DFT results

Compound & Space group & Case & Method & Remark & Result & experiment \\
\hline
HgZnSeTe & R3m, rhombohedral & - & PBE & doubtful & elastic constant C44 15.20 GPa; Poisson's ratio (Hill average) 0.339; longitudinal speed of sound in a polycrystal 3.157 km/s; transverse speed of sound in a polycrystal 1.557 km/s; elastic Debye temperature 166.9 K & - \\
TaAl & P4/mmm, tetragonal & - & PBE & - & volume 16.8 Å³ per atom & - \\
CoNiGeO$_{4}$ & C2/m, monoclinic & - & PBE+U & - & largest spin moment on one atom 2.720 μB & - \\
SrCu$_{2}$O$_{3}$ & Cmmm, orthorhombic & 1.5 GPa & PET-OMat-S (machine-learned potential) & - & volume 13.4 Å³ per atom & - \\
GeSnO$_{4}$ & Cmmm, orthorhombic & - & rigid-ion Morse (force field) & without LO-TO splitting & highest zone-center phonon 917 cm⁻¹ & - \\
Hf$_{3}$GeO$_{8}$ & Amm2, orthorhombic & - & PET-OMAD-S (machine-learned potential) & - & volume 10.7 Å³ per atom & - \\
rock-salt HfC & Fm-3m & - & MS2 & - & density of states within about 0.2 eV of the Fermi level 0.133 states/eV per atom; shear modulus (Hill average) 199.4 GPa; Young's modulus (Hill average) 475.2 GPa; elastic constant C11 559.1 GPa; elastic constant C12 106.0 GPa; elastic constant C44 183.1 GPa & shear modulus 193 GPa (300 K), Young's modulus 424 GPa (rock salt), C11 500 GPa, C12 114 GPa (B1 NaCl, 298 K), C44 180 GPa \\
Ti2Ru4IrAl3 & P4mm & - & PBEsol & - & lattice constant a 3.015 Å; lattice constant c 14.97 Å; density 9.431 g/cm³; mean distance to the nearest neighbour 2.587 Å; shortest distance from Ru to its first shell of neighbours 2.561 Å; longest distance from Ru to its first shell of neighbours 2.625 Å & - \\
WC-type TaC & - & - & r2SCAN & - & density of states within about 0.2 eV of the Fermi level 0.775 states/eV per atom; mean Fermi velocity 3.857 10⁵ m/s & - \\
GeBiSbSe$_{4}$ & I$\bar{4}$m2, tetragonal & - & PET-OMat-S (machine-learned potential) & - & volume 27.8 Å³ per atom & - \\
NaLiClBr & R3m, rhombohedral & [0001] axis strained uniaxially by -1.5% & HSE06@PBE & - & calculated band gap 5.67 eV & - \\
CdSrHg$_{2}$ & Fm$\bar{3}$m, cubic & - & PBEsol & - & lowest optical phonon at the zone centre (negative if imaginary) 60.54 cm⁻¹ & - \\
ScCuCo$_{2}$S$_{4}$ & P4/mmm, tetragonal & - & PBEsol & - & density of states within about 0.2 eV of the Fermi level 0.764 states/eV per atom; spin polarisation near the Fermi level -2.71 %; largest spin moment on one atom 0.549 μB & - \\
GeSi$_{5}$N$_{8}$ & Pm, monoclinic & (010) in-plane biaxial strain of -3%, no out-of-plane cell relaxation & PET-OMAD-S (machine-learned potential) & - & energy relative to the unstrained cell 35.01 meV/atom; mean in-plane stress, positive in tension -18.14 GPa & - \\
MgFeCr$_{4}$O$_{8}$ & Imm2, orthorhombic & ε = +1.5% along [100], all other strain components zero & PBEsol & doubtful & density of states within about 0.4 eV of the Fermi level 0.234 states/eV per atom; spin polarisation near the Fermi level -97.39 % & - \\
Cr2MoCN2 & Amm2 & - & PBEsol & - & volume 8.6 Å³ per atom & - \\